According to Boltzmann equation in PET-MAD, on a structure that the potential relaxed and DFT didn't, with Ag's mass set to 197, orthorhombic CsAgP (Cmce, no. 64) (temperature: 300, mass of: Ag, mass: 197.0) has a direction-averaged lattice thermal conductivity κ_lat at 300 K from the phonon BTE with a machine learning potential and one element's atomic mass altered of 0.94 W/(m K), a phonon thermal conductivity κ_ph in the best heat-conducting direction at 300 K with the mass of one atomic species altered (Boltzmann transport, machine learning interatomic potential) of 1.11 W/(m K), a lattice thermal conductivity along the least conductive direction at 300 K (BTE, machine-learned potential, atomic mass of one element changed) of 0.69 W/(m K), a ratio of κ_ph along the most conductive direction to that along the least conductive at 300 K with one element assigned a different mass (Boltzmann transport, ML force field) of 1.61, an isotopically pure κ_lat at 300 K (orientational average, phonon BTE, machine-learned force field, mass substitution on one element) of 0.94 W/(m K) and an average phonon linewidth-to-frequency ratio at 300 K from the Boltzmann transport equation using a machine-learned potential with the mass of one element altered of 2.33 %.

According to r2SCAN, monoclinic Ni5PdS4 (C2, no. 5) has a calculated density of 6.34 g/cc, an energy relative to competing phases of 39 meV per atom, a cohesive energy (E_coh) of 4.28 eV atom⁻¹ and a density of states at the Fermi level of 0.39 per eV per atom.

According to r2SCAN, RhPTe (Pbca) has a total magnetic moment per atom of 0.00 μ_B/atom.

At the Boltzmann equation in r2SCAN level, triclinic K6NaGeVO8 (P-1, no. 2) shows a proportion of κ_L due to wave-like phonon tunnelling at 300 K (Boltzmann equation, r2SCAN) of 54.18 %, a ratio of κ_L in the most conductive direction to that in the least conductive at 300 K (Boltzmann transport, r²SCAN) of 1.24, a minimum over directions of the lattice thermal conductivity κ_l at 300 K from r2SCAN Boltzmann transport of 0.70 W/(m K), a mean relative phonon linewidth at 300 K (BTE, r2SCAN) of 7.21 % and a mean phonon thermal conductivity at 300 K calculated with the r2SCAN functional of 0.78 W/(m K).

According to r2SCAN+rVV10, V(OH)F (R3m) has a total magnetic moment per atom of 0.00 μ_B/atom.

According to HSE06+D3, TiCl2 (P63/mmc) (no spin) has a calculated bandgap energy of 1.24 eV.

At the HSE06 level, tetragonal CuHg2GaSe4 (I-42m, no. 121) shows a calculated bandgap energy of 0.51 eV.

At the r2SCAN level, trigonal BaAgCuGeTe4 (P3_1, no. 144) shows a formation energy from the elements of -0.61 eV atom⁻¹.

According to r2SCAN, MgZn4InAlO8 (P21/c) (remark: or more) has an effective hole mass m_h* along the direction of largest mass of 50 m_0.

At the r2SCAN+rVV10 level, the (001) monoclinic OF surface (C2/c, no. 15) shows a surface energy σ of 0.10 J/m².

According to r2SCAN, tetragonal Ag2Au3 (P4/m, no. 83) has a volume of 17.4 Å3/atom.

According to r2SCAN+rVV10, monoclinic Hg2GaTe3Br (P2_1, no. 4) has an incompressibility of 24 GPa.

According to r2SCAN+rVV10, HgCd2SeS2 (Cmc21) has a lattice contribution to the thermal conductivity at 300 K, maximized over direction (Boltzmann equation, r2SCAN functional) of 1.15 W/(m K).

At the phonons alone in r2SCAN, at 300 K level, tetragonal ErNi2P2 (I4/mmm, no. 139) shows an electron λ_mfp(300 K) of 10.3 nm.

At the r2SCAN level, C40 CrSi2 (P6_222, no. 180) shows an incompressibility of 216 GPa. In the lab, it shows a bulk modulus of 172 GPa (single crystal).

At the Boltzmann equation in PET-MAD, on a structure that the potential relaxed and DFT didn't level, normal spinel MgAl2O4 (temperature: 300, grain: 20) shows an orientationally averaged lattice thermal conductivity κ_lat with grain-boundary scattering (d = 20 nm, T = 300 K, ML potential, BTE) of 10.14 W/(m K).

According to r2SCAN, tetragonal Be2Si5N8 (P-42m, no. 111) has a shear modulus μ of 170 GPa and a Young's modulus of 409 GPa.

At the PBEsol, with HSE06's band energies level, hexagonal ZnBe3Se4 (P6_3mc, no. 186) (carriers: holes) shows an acoustic-phonon contribution to the hole resistivity, to the nearest 5% of 5 % and a hole density-of-states effective mass (HSE06 bands) of 0.56 m_0.

At the r2SCAN level, rhombohedral Zr3B3N (R-3m, no. 166) shows a calculated bandgap energy of 0.00 eV.

According to r2SCAN, orthorhombic Li4ON2 (Imm2, no. 44) has a formation energy from the elements of -0.91 eV atom⁻¹.

According to r2SCAN, tetragonal SrCu2InSn (P4/nmm, no. 129) has a shear modulus μ of 29 GPa and a Young's modulus of 75 GPa.

At the r2SCAN+rVV10 level, the (10-10) trigonal LuScTe2 surface (P-3m1, no. 164) shows a WF of 3.64 eV.

At the linear response in PBEsol level, tetragonal LiZn2GeO4 (I-42m, no. 121) shows a λ of 0.73.

At the a model fitted to full electron-phonon transport (PBEsol, on bands fitted to HSE06's) level, orthorhombic ordered Ge0.125Si0.875C (Pmm2, no. 25) (carriers: both) shows an optimal orientation-averaged n-type S²σ from a model fitted to full e-ph matrix elements of 110 μW/(cm K²).